{"compound": "MnPTe3", "system": "sheet", "method": "GGA-PBE", "spin polarisation near the Fermi level [%]": 29.11, "largest spin moment on one atom [μB]": 3.800}
{"compound": "(11-20)-oriented δ-tungsten mononitride surface", "space_group": "P-6m2", "system": "11.5 Å thick", "method": "MACE-MPA-0 (machine-learned potential)", "surface energy [J/m2]": 2.25}
{"compound": "PtCu5", "space_group": "P-3m1", "system": "(10-10) surface, 4.5 Å film", "method": "GGA-PBEsol", "density of states within about 0.2 eV of the Fermi level [states/eV per atom]": 0.394}
{"compound": "ordered Sn0.125Ge0.75Si0.125", "space_group": "P3m1", "system": "neutral silicon vacancy, 32-atom host supercell", "method": "LDA", "mean outward shift of the defect site's first shell of neighbours [Å]": -0.535, "largest shift of a host atom [Å]": 1.932}
{"compound": "molybdenum(IV) telluride", "system": "2D slab", "method": "MS2", "calculated widest gap near the Fermi level [eV]": 1.229, "calculated gap between filled and empty levels [eV]": 1.229}
{"compound": "rubidium thallium oxide RbTlO", "space_group": "P4/nmm", "system": "phosphorus substitutional on oxygen, 1 in every 8 substituted", "method": "GGA-PBEsol", "remark": "doubtful", "net spin moment of the cell [μB]": 1}
{"compound": "tetragonal diplatinum silicide", "system": "nickel substitutional on platinum, 1 in every 16 substituted", "method": "LDA", "remark": "doubtful: it includes the strain energy of another functional's geometry", "substitution energy [eV]": 0.53}
{"compound": "(11-20)-oriented CuPt-ordered GaAs0.5Sb0.5 surface", "system": "4.2 Å thick", "method": "GGA-PBEsol", "ionization energy [eV]": 5.03}
{"compound": "palladium nickel silicide PdNiSi2", "space_group": "P2_1/m", "system": "(010) slab, 3.4 Å thick", "method": "GGA-PBE", "surface energy [J/m2]": 1.48}
{"compound": "WMoSi4", "space_group": "C2/m", "method": "LDA", "lattice constant a [Å]": 8.399, "lattice constant b [Å]": 3.179, "lattice constant c [Å]": 6.358, "density [g/cm³]": 8.286, "mean distance to the nearest neighbour [Å]": 2.575, "β of the conventional cell [°]": 112.2}
{"compound": "Na2LiN3C3O3", "space_group": "Cm", "method": "r²SCAN", "remark": "doubtful: it includes the strain energy of another functional's geometry", "formation energy [eV/atom]": -1.08}
{"compound": "Nb-W-Mo compound NbWMo", "space_group": "Fmm2", "method": "PET-OMat-S (machine-learned potential)", "volume [Å³/atom]": 16.7}
{"compound": "Ba4Zn3CdO4Se4", "space_group": "Pm", "method": "LDA", "calculated band gap [eV]": 0.42}
{"compound": "ScZrGa2Ge2", "space_group": "Amm2", "system": "(010) surface, 9.7 Å film", "method": "LDA", "work function [eV]": 4.30}
{"compound": "(11-20)-oriented Zn3GeO4 surface", "space_group": "R3m", "system": "8.5 Å thick", "method": "PBEsol+D3(BJ)", "ionization energy [eV]": 5.48}
{"compound": "titanium niobium nitride Ti2NbN3", "space_group": "I4/mmm", "system": "(001) slab, 19.2 Å thick", "method": "GGA-PBEsol", "work function [eV]": 3.27}
{"compound": "(010)-oriented orthorhombic magnesium silicon nitride surface", "system": "6.5 Å thick", "method": "rev-vdW-DF2", "remark": "doubtful: it includes the strain energy of another functional's geometry", "surface energy [J/m2]": 2.26}
{"compound": "vanadium(IV) oxide", "system": "(100)-oriented slab, ~11 Å thick, outermost O replaced by Se", "method": "vdW-DF2", "density of states within about 0.2 eV of the Fermi level [states/eV per atom]": 0.463, "spin polarisation near the Fermi level [%]": 78.07, "largest spin moment on one atom [μB]": 1.320}
{"compound": "(110)-oriented beta-carborundum surface", "system": "H-capped slab of thickness 10.8 Å", "method": "HSE06@PBE", "electron affinity [eV]": 2.95}
{"compound": "Ba2ZrTiO6", "space_group": "Fm-3m", "method": "GGA-PBEsol", "remark": "doubtful: the cell and its end members may not have kept one structure", "energy of mixing from BaZrO3 and BaTiO3 in the Pm-3m structure [meV/atom]": -3.331}
{"compound": "Ni-Al compound NiAl2", "space_group": "Immm", "system": "(001) slab, 16.0 Å thick", "method": "GGA-PBEsol", "surface energy [J/m2]": 1.70}
{"compound": "ordered SnSe1.25S0.75", "space_group": "Cm", "system": "2D slab, 2L", "method": "r²SCAN+D3(BJ)-ATM", "remark": "doubtful", "mean electron effective mass [m_e]": 0.34}
{"compound": "ordered Al0.8Ga0.2P", "space_group": "Cm", "method": "GGA-PBE", "lattice constant a [Å]": 6.744, "lattice constant b [Å]": 3.897, "lattice constant c [Å]": 16.05, "density [g/cm³]": 2.644, "mean distance to the nearest neighbour [Å]": 2.383, "mean distance from Al to its 4 nearest neighbours [Å]": 2.384}
{"compound": "Sc3Al2N5", "space_group": "Immm", "method": "PET-MAD-S 1.6 (machine-learned potential)", "bulk modulus [GPa]": 216}
{"compound": "(110)-oriented B1 strontium monoselenide surface", "system": "15.4 Å thick", "method": "LDA", "calculated smallest direct gap [eV]": 1.649, "measured": "bulk SrSe (Fm-3m): smallest direct gap 4.47 eV (single crystal, optical spectra)"}
{"compound": "gallium aluminum arsenide Ga2AlAs3", "space_group": "Cm", "system": "neutral arsenic vacancy (next to 1 Al and 3 Ga), 30-atom host supercell", "method": "HSE", "remark": "doubtful", "net spin moment of the cell [μB]": 1}
{"compound": "In4N3P", "space_group": "P-43m", "system": "neutral indium interstitial, vs. pure elements, 32 atoms/cell", "method": "GGA-PBEsol", "formation energy [eV]": 2.20}
{"compound": "Ti-Nb-Mo compound TiNb2Mo4", "space_group": "Cm", "system": "neutral antisite niobium on the titanium sublattice, 28-atom host supercell", "method": "GGA-PBEsol", "density of states within about 0.4 eV of the Fermi level [states/eV per atom]": 0.789}
{"compound": "Y2PtPdBi2", "space_group": "R3m", "system": "(11-20) surface, 4.7 Å film", "method": "GGA-PBEsol", "ionization energy [eV]": 3.56}
{"compound": "BaSr4", "space_group": "R-3m", "system": "neutral Sr vacancy (next to 3 Ba and 9 Sr), 35-atom cell, Sr-rich", "method": "LAK", "remark": "doubtful: it includes the strain energy of another functional's geometry", "formation energy [eV]": 1.04}
{"compound": "V2CP MAX phase", "method": "LDA", "density of states within about 0.4 eV of the Fermi level [states/eV per atom]": 0.458}
{"compound": "In2GaAlSb4", "space_group": "P3m1", "method": "GGA-PBEsol", "lowest optical phonon at the zone centre (negative if imaginary) [cm⁻¹]": 27.63}